1. NbMnP (space group Pnma), (010) facet, 7.2 Å thick: r²SCAN DOS within ~0.2 eV of EF 0.656 states/eV per atom, spin polarisation of the electronic states near the Fermi level -7.22 %, maximum spin magnetic moment on a single atom 3.647 Bohr magnetons
2. arsenic (space group Cmce), 2D slab, 3 layers thick: LDA DOS within ~0.2 eV of EF 0.058 states/eV per atom
3. SrSnP (space group P4/nmm), (100) facet, 6.5 Å thick: r²SCAN DOS within ~0.2 eV of EF 0.241 states/eV per atom
4. PtCu4 (space group Immm): r²SCAN DOS within ~0.2 eV of EF 0.341 states/eV per atom
5. CaAg (space group Cmcm): r²SCAN DOS within ~0.2 eV of EF 0.575 states/eV per atom, average band velocity magnitude at EF 5.615 10⁵ m/s
6. W2Mo (space group C2/m): LDA DOS within ~0.2 eV of EF 0.522 states/eV per atom
7. PdCd3, (111) film, about 7 Å thick, with Al for the outermost Cd: WC (remark: doubtful) DOS within ~0.2 eV of EF 0.453 states/eV per atom
8. cobalt (space group Fm-3m), (111) facet, 10.2 Å thick: GGA-PBE DOS within ~0.2 eV of EF 1.147 states/eV per atom, spin polarisation of the electronic states near the Fermi level -73.58 %, maximum spin magnetic moment on a single atom 1.734 Bohr magnetons
9. LaZrBr2 (space group R3m): PBE+D3(BJ) DOS within ~0.2 eV of EF 1.123 states/eV per atom, average band velocity magnitude at EF 1.003 10⁵ m/s
10. B2 YRh (space group Pm-3m), (110) facet, 4.8 Å thick: GGA-PBEsol DOS within ~0.2 eV of EF 0.549 states/eV per atom
11. HfVS4 (space group P2/m): PBE+D3(BJ) DOS within ~0.2 eV of EF 0.462 states/eV per atom, spin polarisation of the electronic states near the Fermi level 87.24 %, maximum spin magnetic moment on a single atom 1.022 Bohr magnetons
12. W2MoSi6, (001) film, about 10 Å thick ({100} on the underlying tetragonal axes), with Hf for the outermost W: GGA-PBE DOS within ~0.2 eV of EF 0.448 states/eV per atom, spin polarisation of the electronic states near the Fermi level 19.43 %, maximum spin magnetic moment on a single atom 0.157 Bohr magnetons
13. AlCu, (100)-cut slab, slab thickness of about 11 Å: r²SCAN (remark: doubtful) DOS within ~0.2 eV of EF 0.351 states/eV per atom
14. Nb3Au2 (space group I4/mmm), (001) facet, 15.1 Å thick: LDA (remark: doubtful: the k-mesh, or the interpolation on it, may be too coarse) DOS within ~0.2 eV of EF 0.783 states/eV per atom
15. W3Mo2 (space group Fmmm), (010) facet, 4.5 Å thick: vdW-DF2 DOS within ~0.2 eV of EF 0.906 states/eV per atom
16. MnP-type NiSi (space group Pnma), (100) surface, 5.2 Å film: GGA-PBE DOS within ~0.2 eV of EF 0.738 states/eV per atom
17. Fe2B (space group I4/mcm): GGA-PBEsol DOS within ~0.2 eV of EF 0.832 states/eV per atom, spin polarisation of the electronic states near the Fermi level -10.08 %, maximum spin magnetic moment on a single atom 1.655 Bohr magnetons [observed: ordered moment 1.9 μB (tetragonal CuAl2-type, for Fe)]
18. NiCuSb2 (space group P-3m1), (11-20) facet, 6.1 Å thick: GGA-PBEsol DOS within ~0.2 eV of EF 0.557 states/eV per atom
19. anti-NiAs-type niobium nitride, (10-10) facet, 7.7 Å thick: rev-vdW-DF2 DOS within ~0.2 eV of EF 0.469 states/eV per atom
20. RuIrZnSn (space group P4mm), (110) facet, 6.6 Å thick: GGA-PBEsol DOS within ~0.2 eV of EF 0.985 states/eV per atom
21. 1T-chromium ditelluride: rev-vdW-DF2 DOS within ~0.2 eV of EF 0.505 states/eV per atom, average band velocity magnitude at EF 5.209 10⁵ m/s, spin polarisation of the electronic states near the Fermi level 48.86 %, maximum spin magnetic moment on a single atom 2.667 Bohr magnetons
22. Zr2Si (space group I4/mcm), (100) surface, 9.8 Å film: LDA DOS within ~0.2 eV of EF 0.790 states/eV per atom
23. OsRhAl2 (space group Fm-3m), (110) facet, 12.7 Å thick: r2SCAN+SOC DOS within ~0.2 eV of EF 0.468 states/eV per atom
24. β-manganese monoboride, (001) facet, 4.1 Å thick: GGA-PBEsol (remark: doubtful) DOS within ~0.2 eV of EF 0.427 states/eV per atom, spin polarisation of the electronic states near the Fermi level 41.45 %, maximum spin magnetic moment on a single atom 2.526 Bohr magnetons